| compound | symmetry | case | method | remark | result | experiment |
|---|---|---|---|---|---|---|
| monoclinic SrNi$_2$Ga$_2$O$_7$ | C2/c | - | PBE+U | - | volume per atom 15 Å³/atom | - |
| Ca3AsCl3 | Pm-3m | - | GGA-PBEsol | without LO-TO splitting | ω$_{max}$(Γ) 243 cm⁻¹ | - |
| beta′-TaRu | - | 3 GPa | optB88-vdW | - | volume per atom 16 Å³/atom | TaRu (P4/mmm) at ambient pressure: volume 15.37 Å³/atom (diffraction) |
| tetragonal Pt$_8$In$_2$P | P4/mmm | - | PET-OMAD-S (machine-learned potential) | - | VRH shear modulus G 59.75 GPa; Hill Young's modulus E$_H$ 163.9 GPa; elastic stiffness constant C$_{11}$ 276.5 GPa; elastic stiffness constant C$_{12}$ 198.1 GPa; elastic stiffness constant C$_{13}$ 168.5 GPa; elastic stiffness constant C$_{33}$ 290.1 GPa | - |
| PtWSe4 | P2/m | - | rev-vdW-DF2 | - | DOS near E$_F$ (about ±0.2 eV) 0.537 states/eV per atom | - |
| rhombohedral ordered GaTe$_{0.5}$S$_{0.5}$ | R$\bar{3}$m | (10$\bar{1}$0) in-plane biaxial strain of -0.5% | LDA | - | calculated band-gap energy 0.0 eV | - |
| trigonal Pd$_4$Au$_3$Ag$_2$In$_3$ | P$\bar{3}$m1 | - | MS2 | - | DOS near E$_F$ (about ±0.4 eV) 0.337 states/eV per atom | - |
| hexagonal ordered Sn$_{0.5}$Si$_{0.5}$O$_2$ | P6$_3$mc | - | r²SCAN | - | cell parameter a 5.737 Å; c lattice constant 9.349 Å; calculated density 2.627 g/cc; mean NN distance 1.657 Å | - |
| hexagonal ordered Ta$_{0.5}$Nb$_{0.5}$Te$_2$ | P$\bar{6}$m2 | (0001) in-plane biaxial strain of +2% | rev-vdW-DF2 | - | ε$_{zz}$ (z normal to the (0001) plane) -0.927 % | - |
| monoclinic ordered Ta$_{0.25}$Nb$_{0.75}$N | C2 | shear strain of +1.5% between the [100] and [001] directions | GGA-PBEsol | - | mean NN distance 2.202 Å; d$_{min}$(Ta–first shell) 2.200 Å; distance from tantalum to the furthest atom in its first coordination sphere 2.241 Å | - |
| orthorhombic Sc$_3$TaO$_7$ | C222$_1$ | (001) in-plane biaxial strain of -1% | MACE-MPA-0 (machine-learned potential) | - | volume per atom 12 Å³/atom | - |
| cubic double perovskite ScPb$_2$TaO$_6$ | - | - | GGA-PBEsol | - | volume per atom 13 Å³/atom | - |
| rhombohedral MgZn$_2$In$_2$O$_6$ | R3m | (0001) in-plane biaxial strain of +0.8% | GGA-PBEsol | - | ε$_{zz}$ (z normal to the (0001) plane) -0.682 % | - |
| Zn2STe | P3m1 | - | GGA-PBEsol | - | lowest optical-branch frequency at the BZ center (negative for an imaginary mode) 47.48 cm⁻¹ | - |
| BaCaYTaO6 | F-43m | - | GW (G0W0 from PBE) | - | calculated band-gap energy 4.9 eV | - |
| cubic LiHgP | F$\bar{4}$3m | - | GGA-PBE | - | calculated band-gap energy 0.0 eV | - |
| monoclinic ordered Mg$_{0.75}$Zn$_{0.25}$O | P2/m | - | HSE06 | - | calculated E$_g$^dir 4.505 eV | - |
| monoclinic Ba$_3$SrO$_2$I$_4$ | Cm | uniaxially strained by -3.6% along [010] | HSE06@PBE | - | calculated E$_g$^dir 4.462 eV | - |
| trigonal AlBNP | P3m1 | +2% equibiaxial strain in (0001), other strain components zero | PET-OMat-S (machine-learned potential) | - | E$_{strain}$ 11.45 meV atom⁻¹; average of the two in-plane principal stresses (tension taken as positive) 7.519 GPa | - |
| orthorhombic HfZrTi$_2$S$_8$ | Cmm2 | (001) in-plane biaxial strain of +1% | MACE-MPA-0 (machine-learned potential) | - | E$_{strain}$ 1.765 meV atom⁻¹; average of the two in-plane principal stresses (tension taken as positive) 1.319 GPa | - |
| monoclinic ordered Ge$_{0.5625}$Si$_{0.4375}$ | Pm | +2.4% equibiaxial strain in (100), other strain components zero | GGA-PBEsol | doubtful | E$_{strain}$ 14.63 meV atom⁻¹ | - |
| alpha-MnTe | P63/mmc | -2% biaxial strain in the (0001) plane | GGA-PBE | - | net spin moment 0.0 μ_B/atom | - |
| rhombohedral ordered GeS$_{1.75}$Se$_{0.25}$ | R3m | - | r²SCAN | doubtful: it includes the strain energy of another functional's geometry | formation enthalpy -0.2 eV per atom | - |
| monoclinic AgIn | C2/m | - | GGA-PBEsol | - | volume per atom 20 Å³/atom | - |